Simulation summary

## FeCo5Ge2 [I4/mmm]
DFT (PBEsol) results
formation energy: 0.0 eV per atom

## Zr2TiV6Mn3 [Immm, orthorhombic], uniaxially strained by +0.5% along [001]
r2SCAN meta-GGA results
N(E) within ~0.4 eV of E_F: 0.999 states/eV per atom
energy relative to the unstrained structure: 0.268 meV per atom
stress along the uniaxial loading direction (positive for tension): 1.068 GPa

## VMoCr2C2 [Pm]
rMS-RPBEl results
calculated bandgap energy: 0.0 eV

## krypton [Fm-3m, cubic], under 8 GPa
DFT-LDA results
remark: doubtful
m_e*: 0.31 m_e
experiment: Kr (solid, Fm-3m) at ambient pressure: electron mass = 0.5 m_e (from Wannier series of methyl iodide impurity, impurity absorption spectra)

## Sr2Zn3Ga4Si [P-4m2, tetragonal]
AM05 results
remark: doubtful: it includes the strain energy of another functional's geometry
formation energy: -0.3 eV per atom

## NiCu15 [P-6m2, hexagonal]
DFT (PBEsol) results
N(E) within ~0.4 eV of E_F: 0.400 states/eV per atom

## FeAl2B2 [P4/mbm, tetragonal]
r2SCAN meta-GGA results
transverse wave speed c_T in a polycrystalline solid: 5.478 km s⁻¹
θ_D from the mean sound velocity: 852.4 K

## Hf4Co2NiIr [Pmm2, orthorhombic]
PET-OMat-S (machine-learned potential) results
lowest optical-branch frequency at the BZ center (negative for an imaginary mode): 27.76 cm⁻¹

## C3H6N10O3 [P1, triclinic], under 2 GPa
optB88-vdW results
harmonic mean of the directional hole effective masses: 1.818 m_e

## B6NP4As [P3m1], at 2.5 GPa
r2SCAN0 results
calculated bandgap energy: 1.9 eV

## TaMoReSe6 [Cm, monoclinic]
SevenNet-0+D3(BJ) (machine-learned potential) results
remark: without LO-TO splitting
highest optical phonon frequency at Γ: 281 cm⁻¹

## arsenic(III) chloride [R-3, rhombohedral], under 3 GPa
HSE06+D3 results
calculated direct band gap: 4.648 eV

## Mn4FeRu3Ni4Ga4 [P-43m, cubic]
MACE-MPA-0 (machine-learned potential) results
formation energy: -0.2 eV per atom

## ordered In0.1Ga0.1Al0.8As0.4P0.6 [Pm, monoclinic], +1.5% (001) biaxial strain, out-of-plane dimension fixed
TASK results
remark: doubtful
m_e*: 0.34 m_e

## AgCu [P4/mmm, tetragonal], uniaxially strained by -1% along [100]
BEEF-vdW results
N(E) within ~0.2 eV of E_F: 0.296 states/eV per atom
energy relative to the unstrained structure: 0.304 meV per atom
stress along the uniaxial loading direction (positive for tension): -0.624 GPa

## FePt6Ni [P4/mmm], -2% biaxial strain in the (001) plane
SCAN+rVV10 results
magnetization M: 0.7 Bohr magnetons per atom

## Zr4NbN5 [R-3m, rhombohedral]
WC results
N(E) within ~0.2 eV of E_F: 0.334 states/eV per atom

## MnHg3Se4 [P-43m, cubic]
PBEsol+DMFT results
maximum long-time d-shell magnetic moment in the paramagnetic phase: 4.489 μB
maximum instantaneous local moment of a d shell: 4.534 μB

## crystalline borazine (BNH2), under 2 GPa
rVV10 results
volume: 8 Å³/atom
experiment: BNH2 (P43212) at ambient pressure: volume = 10.14 Å³/atom (diffraction)

## PuSi3 [Pm-3m, cubic]
r2SCAN meta-GGA results
remark: not the ground state; doubtful
N(E) within ~0.2 eV of E_F: 1.013 states/eV per atom
G_Hill: 63.97 GPa
Young's modulus E in the Hill approximation: 157.7 GPa
elastic stiffness constant C11: 193.6 GPa
elastic stiffness constant C12: 50.66 GPa
elastic stiffness constant C44: 59.41 GPa

## β-cristobalite-like carbon dioxide
DFT (PBEsol) results
B_0: 149 GPa
experiment: bulk modulus = 136 GPa (V (partially collapsed β-cristobalite), EOS fit to 8-65 GPa data, XRD equation of state)

## ordered In0.75Ga0.25Se [P3m1, trigonal]
DFT-LDA results
calculated bandgap energy: 0.2 eV

## Ni2AuIn [P4/mmm, tetragonal]
r2SCAN meta-GGA results
elastic stiffness constant C13: 141.2 GPa
elastic stiffness constant C33: 201.4 GPa
elastic stiffness constant C44: 93.35 GPa
VRH Poisson's ratio: 0.327
longitudinal acoustic velocity (polycrystalline average): 4.497 km s⁻¹
transverse wave speed c_T in a polycrystalline solid: 2.280 km s⁻¹

## CdAl2Te4 [P-42m, tetragonal]
DFT-LDA results
calculated direct band gap: 1.522 eV